Calculated properties

Compound, Symmetry, Method, Result, experimental value
tetragonal TiTa3Mn2 intermetallic, #123, DFT (r2SCAN), colour CIELAB (L*) 80; colour CIELAB (a*) 0.00; colour CIELAB (b*) 2; colour CIELAB (C*) 2, -
tetragonal ScMgPd2 intermetallic, #123, DFT (r2SCAN), quadrupole coupling size (Mg) 0.451 MHz; highest NQR line (Mg) 0.135 MHz; field gradient Vzz (Pd) -2.07 ×10²¹ V/m²; field gradient's asymmetry (Pd) 0.00; quadrupole coupling size (Pd) 33.0 MHz; highest NQR line (Pd) 9.91 MHz, -
orthorhombic Ti5MnPt6 intermetallic, #71, DFT (r2SCAN), log moment slope with log volume 0.73; hydrostatic bulk modulus 201 GPa, -
BaGaSb, P3m1, r2SCAN+rVV10, formation energy -0.84 eV per atom, -
wurtzite-derived Zn3MoN4, -, DFT (r2SCAN), "electrons per atom (filled shells, Zn 3d) 9.9; band centre from the valence band top (filled shells, Zn 3d) -5.50 eV; electrons per atom (filled shells, Mo 4d) 3.8; band centre from the valence band top (filled shells, Mo 4d) -3.82 eV; electrons per atom (filled shells, N 2p) 4.5; band centre from the valence band top (filled shells, N 2p) -2.83 eV", -
rhombohedral CsSbF6, #148, r2SCAN shifted to the HSE06 gap, refractive index at long wavelengths 1.44; electronic permittivity 2.07; refractive index at 589 nm 1.45; birefringence at long wavelengths 0.008; birefringence at 589 nm 0.008; Abbe number 89, "refractive index = 1.406 (powder, at 589 nm, along c, grain immersion in white light)"
tetragonal Ti5In2Ga intermetallic, #139, DFT (r2SCAN), nearest neighbours (Ti–Ga) 2.85 Å; nearest neighbours (Ti–Ti) 2.85 Å; nearest neighbours (In–In) 2.89 Å, -
triclinic C17H15NO4, #1, r2SCAN+rVV10, mean electron effective mass 8.90 electron masses, -
triclinic strontium nickel oxide Sr18Ni13O42, #1, r2SCAN+U, electron density of states mass 12 m_e; effective density of conduction states at 300 K 9.9e+20 per cm³; distance to the next conduction band of its spin 0.04 eV; distance to the conduction bottom of the other spin 0.41 eV; hole density of states mass 13 m_e; effective density of valence states at 300 K 1.1e+21 per cm³, -
monoclinic lanthanum phosphide LaP5, #11, DFT (r2SCAN), distance to the next valence band 0.25 eV, -
orthorhombic lithium niobium oxide LiNb2O5, #63, DFT (r2SCAN), elastic constant (C11) 296 GPa; elastic constant (C12) 123 GPa; elastic constant (C13) 85.3 GPa; elastic constant (C22) 188 GPa; elastic constant (C23) 68.6 GPa; elastic constant (C33) 203 GPa, -
tetragonal scandium palladium germanide Sc2PdGe2, #127, DFT (r2SCAN), colour CIELAB (L*) 73; colour CIELAB (a*) 1; colour CIELAB (b*) -2; colour CIELAB (C*) 3, -